SevenNet-0 (machine-learned potential) run on B1 LiBr, pressurized to 1.5 GPa finished: V/N = 19.8 A^3/atom [measured: LiBr (Fm-3m) at ambient pressure: volume = 20.81 Å³/atom (diffraction)]
DFT (r2SCAN) run on Ni6Pd3Fe2Mn (No. 25) finished: V/N = 12.2 A^3/atom
DFT (PBE) run on PbSrCl4 (No. 166), +3% axial strain in the [11-20] direction finished: V/N = 29.5 A^3/atom
PET-OMat-S+D3(BJ) (machine-learned potential) run on Sc2PCl2Br (No. 10) finished: V/N = 27.1 A^3/atom
DFT (PBEsol) run on NbSiC2 (No. 156) finished: V/N = 12.1 A^3/atom
EAM (force field) run on PdCo (No. 156), +1.2% axial strain in the [0001] direction finished: V/N = 13.2 A^3/atom
DFT-LDA run on Co3Ir3W2 (No. 38) (remark: doubtful) finished: V/N = 12.7 A^3/atom
PBE+D3(BJ) run on In7P4As2Sb (No. 8) finished: V/N = 28.0 A^3/atom
GFN1-xTB (tight binding) run on PbSi3C4 (No. 156) finished: V/N = 12.6 A^3/atom
PET-OMat-S (machine-learned potential) run on Co6NbTi (No. 123), -1.5% equibiaxial strain in (001) finished: V/N = 11.6 A^3/atom
r²SCAN+D3(BJ) run on Mg (Im-3m) finished: V/N = 21.9 A^3/atom [measured: Mg (P63/mmc): volume = 23.24 Å³/atom (diffraction)]
DFT (PBE) run on Al2CuCo (No. 123) finished: V/N = 12.5 A^3/atom
DFT (PBE) run on HfSn2GeN4 (No. 8), +1.5% axial strain in the [100] direction finished: V/N = 15.9 A^3/atom
MACE-MPA-0 (machine-learned potential) run on Cu2MnGaSe4 (I-4), +1% uniaxial strain along [001] finished: V/N = 22.8 A^3/atom
DFT (PBE) run on Cd4S3Se (No. 12), -0.5% equibiaxial strain in (001) finished: V/N = 21.4 A^3/atom
r²SCAN+D3(BJ)-ATM run on NbBiBa2O6 (No. 123) finished: V/N = 15.7 A^3/atom